Compound & Symmetry & Method & Remark & Formation energy [eV atom⁻¹] & experiment \\
\hline
Bi2TiAlO6 & Amm2 & PBE & doubtful: it includes the strain energy of another functional's geometry & -2.01 & - \\
SrCaAlTaO6 & F-43m & PBEsol & - & -3.17 & - \\
pyrite-type PtSb2 & Pa-3 & PET-MAD-S 1.6 (machine-learned potential) & - & -0.52 & formation enthalpy -159.6 kJ/mol (powder, high-temperature direct synthesis calorimetry) \\
fluorite TiO2 & Fm-3m & revPBE & doubtful: it includes the strain energy of another functional's geometry & -2.55 & TiO2 (phase not stated): formation enthalpy -218 kcal/mol (291 K, crystalline) \\
SnPbSSe & R3m & PET-OMAD-S (machine-learned potential) & - & -0.49 & - \\
rutile SnO2 & - & PBEsol & - & -1.78 & formation enthalpy -138.1 kcal/mol (291 K) \\
PbSi5N8 & Pm & LDA & - & -0.95 & - \\
Sn3Si3C4Ge2 & P3m1 & PET-OMat-S (machine-learned potential) & doubtful: it includes the strain energy of another functional's geometry & 0.44 & - \\
NbZrN2 & P4/mmm & rev-vdW-DF2 & - & -1.62 & - \\
Mg2Cd2SeTe3 & Fmm2 & WC & doubtful: it includes the strain energy of another functional's geometry & -0.67 & - \\
BaPbSn2O6 & P4/mmm & SevenNet-l3i5 (machine-learned potential) & - & -1.76 & - \\
TaMoCSi & R3m & SCAN & doubtful: it includes the strain energy of another functional's geometry & -0.17 & - \\